DFT results

Ba2MgCl6 (Fm-3m); r²SCAN0; E_f: -2.68 eV atom⁻¹
MoCrCo2B6 (Amm2), no spin; PBE; computed E_gap: 0.00 eV
MoCl2 (C2/m, No. 12); r²SCAN+U+rVV10; atomic volume: 24.1 Å3/atom [experiment: MoCl2 (Cmce): volume 24.79 Å³/atom (diffraction)]
LaSO4I (P-1, No. 2); BEEF-vdW; magnetic moment: 0.00 μB/atom
Mn2ZnLiS4 (I-4, No. 82); r2SCAN; E_f: -1.03 eV atom⁻¹
lithiophilite (MnLiPO4); r²SCAN+U; mass density: 3.46 g/cm³; E_hull (compound itself excluded from the hull): -14 meV/atom [experiment: density 3.34 g/cm³ (lithiophilite, specific gravity)]
Na2TiTeO6 (P-31c); r2SCAN; magnetic moment: 0.00 μB/atom
Bi2PdY2 (Pn-3m, No. 224); PBE; E_f: -0.80 eV atom⁻¹